DFT results

clinopyroxene MgGeO3, (001) face, t_film = 10.3 Å
functional: DFT-PBEsol
calculated electronic band gap: 2.02 eV
experiment: bulk MgGeO3 (Pbca): optical gap 5.68 eV (polycrystal, 295 K, diffuse reflectance)

orthorhombic GeSe, 2D sheet, 1L
functional: rev-vdW-DF2
calculated electronic band gap: 1.13 eV
experiment: GeSe (Pnma): band gap 1.26 eV (nanostructure, 4 layers, diffuse reflectance)